Calculated properties

Within GGA-PBEsol, orthorhombic chromium disilicide (CrSi2) (Fddd) is found to have a mean atomic volume of 11.6 Å3/atom. Measurements on CrSi2 (P6422) find a volume of 12.02 Å³/atom (diffraction). Within HSE06 hybrid DFT, hexagonal La2PdNiSb2 (P-6m2) (remark: without LO-TO splitting) is found to have a maximum zone-center phonon frequency (no LO-TO splitting) of 206 cm^-1. Pd2AuSn (P4/mmm) was studied in HSE06 hybrid DFT, where its near-Fermi-level density of states (DOS, window half-width ≈ 0.2 eV) equals 0.454 states/eV per atom. Within SevenNet-l3i5+D3(BJ) (machine-learned potential), triclinic H2AlCl5 (P1) is found to have a Voigt–Reuss–Hill shear modulus of 4.19 GPa, a VRH-averaged elastic modulus E of 10.30 GPa and a ν_VRH of 0.229. cubic Pd7Pb (Fm-3m) was studied in DFT-LDA, where its compression modulus equals 201 GPa. trigonal InGa7Se7S (P3m1) was studied in DFT-LDA, where its direction-averaged hole mass mh (harmonic mean) equals 0.226 m0. Within r2SCAN meta-GGA, WMo2Ni (R-3m) (on the lattice of NbMo2Ni) is found to have an average nearest-neighbor distance ⟨dNN⟩ of 2.700 Å and a mean distance d_avg of the 12 nearest atoms from the W site of 2.853 Å. cubic V3CuN (Pm-3m) was studied in r2SCAN meta-GGA, where its compression modulus equals 232 GPa. Within revM06, rock-salt yttrium nitride (Fm-3m) is found to have a calculated minimum direct energy gap of 3.266 eV. In the lab, it shows a smallest direct gap of 1.45 eV (powder, optical absorption edge). Within r2SCAN+D3(BJ), C20H14N4 (P-1) (at 1.5 GPa) is found to have a direction-averaged hole mass mh (harmonic mean) of 1.816 m0. Within r2SCAN meta-GGA, hexagonal Ba5Zn6 (P-6m2) is found to have a density of 5.247 g/cm3, an average nearest-neighbor distance ⟨dNN⟩ of 3.097 Å, a lattice constant a of 5.941 Å, a lattice parameter c of 11.17 Å and an average distance from the Zn site to the atoms in its nearest-neighbour shell of 3.116 Å. Within r2SCAN meta-GGA, AlB2-type hafnium diboride (P6/mmm) (remark: doubtful: two programs disagree under PBEsol) is found to have an optical extinction coefficient at a wavelength of 589 nm of 3.015, a real part of the complex refractive index at 193 nm of 1.995 and an optical extinction coefficient at a wavelength of 193 nm of 1.815. hexagonal CaRh3Si2 (P6/mmm) was studied in RPA@r2SCAN, where its formation energy from the elements equals -0.83 eV/atom. Within r2SCAN meta-GGA, tetragonal Sn4PbSe5 (I4/m) (under uniaxial strain of +2.4% in the [100] direction) is found to have an E_strained − E_unstrained of 4.320 meV atom⁻¹ and a longitudinal stress in uniaxial tension (+) or compression (−) of 2.081 GPa. cubic CrCo (Pm-3m) was studied in r2SCAN meta-GGA, where its near-Fermi-level density of states (DOS, window half-width ≈ 0.4 eV) equals 1.125 states/eV per atom, its spin polarisation of the electronic states near the Fermi level equals -23.28 % and its maximum spin magnetic moment on a single atom equals 2.718 Bohr magnetons. Within GAM, PdIr6Sn4 (P3m1) is found to have a near-Fermi-level density of states (DOS, window half-width ≈ 0.4 eV) of 0.686 states/eV per atom. monoclinic hexaindium heptasulfide (In6S7) (P21/m) (under biaxial strain of +0.75% in the (001) plane) was studied in BEEF-vdW, where its calculated band gap equals 0.43 eV. Experimentally, unstrained In6S7 (P21/m) has a band gap of 0.64 eV (single crystal, electrical conductivity and Hall coefficient against temperature). orthorhombic FeRhPtAu5 (Pmm2) was studied in r2SCAN+rVV10, where its net magnetic moment μ equals 0.56 μB/atom. Within HSE12s, Pt2Mg3 (P-3m1) is found to have a compression modulus of 90 GPa. Within HSE06 hybrid DFT, triclinic Cr2VNb2N5 (P-1) (C2/m ordering) is found to have a calculated band gap of 0.00 eV. Within GW (G0W0 from HSE06), triclinic RbAuS2O8 (P-1) is found to have a calculated band gap of 5.51 eV. AgAu3Hg4S4 (P-1) (+3% biaxial strain in the (100) plane, other dimensions held) was studied in r2SCAN meta-GGA, where its E_strained − E_unstrained equals 9.392 meV atom⁻¹ and its mean in-plane stress σ∥ (positive = tensile) equals 1.888 GPa. tetragonal Mn2IrCo2PdGa2 (P-4m2) (pressurized to 8 GPa) was studied in r2SCAN meta-GGA, where its mean atomic volume equals 12.6 Å3/atom. tetragonal SiSn (I-4) was studied in DFT-LDA, where its direction-averaged hole mass mh (harmonic mean) equals 0.092 m0.